When Cs2CdTe2 [Ibam] (at 300 K) is calculated with r²SCAN+rVV10, the lattice thermal conductivity within one 100 nm grain (a) is 0.40 W/(m K), the lattice thermal conductivity within one 100 nm grain (b) is 0.37 W/(m K) and the lattice thermal conductivity within one 100 nm grain (c) is 0.83 W/(m K).
We ran r2SCAN meta-GGA on orthorhombic ScAsO4 [Cmcm, no. 63] and found that its rms displacement at 298 K (O, a) is 0.088 Å, its rms displacement at 298 K (O, b) is 0.089 Å and its rms displacement at 298 K (O, c) is 0.088 Å.
When monoclinic Na2PdF4 [P2_1/c, no. 14] (at 300 K) is calculated with r2SCAN meta-GGA, the lattice thermal conductivity within one 100 nm grain (a) is 1.7 W/(m K), the lattice thermal conductivity within one 100 nm grain (b) is 2.8 W/(m K) and the lattice thermal conductivity within one 100 nm grain (c) is 1.5 W/(m K).
We ran r²SCAN with spin–orbit coupling on monoclinic ordered AgGaSe0.5S1.5 [C2, no. 5] and found that its undoped conductivity over relaxation time (900 K) is 0.0015 ×10¹⁸ per Ω m s.
When hexagonal Li8CoO6 [P6_3cm, no. 185] is calculated with r²SCAN+U and HSE06, the largest shear thickness coupling k2 is 0.1 %, the largest clamped film e31f is 0.12 C/m² and the largest harvesting figure is 0.2 GPa.
We ran r2SCAN meta-GGA on rhombohedral ordered Cd0.8Zn0.2Te [R3m, no. 160] and found that its powder d is 56.6 pm/V, its largest d with pump and harmonic polarised alike is 85.6 pm/V and its Miller ratio is 0.196 pm/V.
When hexagonal ordered W0.25Mo0.75TeS [P-6m2, no. 187] is calculated with r²SCAN+rVV10 (remark: may be too low, without LO-TO splitting), the highest phonon frequency is 438 cm-1.
When CuGaS2 (I-42d) is measured, the thermal conductivity is 9.3 W/(m K) (295 K). When chalcopyrite CuGaS2 (at 300 K) is calculated with r2SCAN meta-GGA, the lattice thermal conductivity is 11 W/(m K), the isotopically pure lattice thermal conductivity is 11 W/(m K), the lattice thermal conductivity in 100 nm grains is 4.2 W/(m K), the lattice thermal diffusivity is 5.6 mm²/s, the isochoric heat capacity is 2.00 MJ/(m³ K) and the heat capacity weighted anharmonic linewidth percent of frequency is 2.8.
When Ba2MgGa2P4 [C2/m] is calculated with r2SCAN meta-GGA, the rms displacement along one axis at 298 K (Ba) is 0.109 Å, the rms displacement along one axis at 298 K (Mg) is 0.146 Å, the rms displacement along one axis at 298 K (Ga) is 0.099 Å and the rms displacement along one axis at 298 K (P) is 0.097 Å.
When monoclinic BaZnV2O7 [P2_1/c, no. 14] is calculated with r2SCAN meta-GGA, the isochoric specific heat at 298 K is 0.494 J/(g K).
When monoclinic LiNb3O8 [P2_1/c, no. 14] is calculated with r2SCAN meta-GGA, the rms displacement at 298 K (Li, a) is 0.159 Å, the rms displacement at 298 K (Li, b) is 0.120 Å, the rms displacement at 298 K (Li, c) is 0.145 Å, the rms displacement at 298 K (Nb, a) is 0.068 Å, the rms displacement at 298 K (Nb, b) is 0.068 Å and the rms displacement at 298 K (Nb, c) is 0.068 Å.
When Au3ScO6 [P-1] is calculated with r2SCAN meta-GGA, the mean phonon frequency (Au) is 157 cm-1, the mean phonon frequency (Sc) is 253 cm-1 and the mean phonon frequency (O) is 473 cm-1.
When triclinic Cu2Mg7O9 [P-1, no. 2] (at 600 K) is calculated with r2SCAN meta-GGA, the cubic forces at classical thermal displacements percent of harmonic is 20 and the four phonon percent of heat carrying phonons scattering is 13.
When AgPdZr2F11 [C2/m] is calculated with r2SCAN meta-GGA (remark: has imaginary modes; without LO-TO splitting), the highest zone-center phonon is 616 cm-1.
We ran r²SCAN+U on hexagonal AgCoO2 [P6_3/mmc, no. 194] (at 600 K) and found that its cubic forces at classical thermal displacements percent of harmonic is 19, its four phonon percent of heat carrying phonons scattering is 13 and its tunnelling percent of conductivity is 3.
When hexagonal Gd3CuGeS7 [P6_3, no. 173] (at 600 K) is calculated with r2SCAN meta-GGA, the lattice thermal conductivity is 1.1 W/(m K), the isotopically pure lattice thermal conductivity is 1.1 W/(m K), the lattice thermal conductivity in 100 nm grains is 0.88 W/(m K), the lattice thermal diffusivity is 0.57 mm²/s, the isochoric heat capacity is 1.94 MJ/(m³ K) and the heat capacity weighted anharmonic linewidth percent of frequency is 4.3.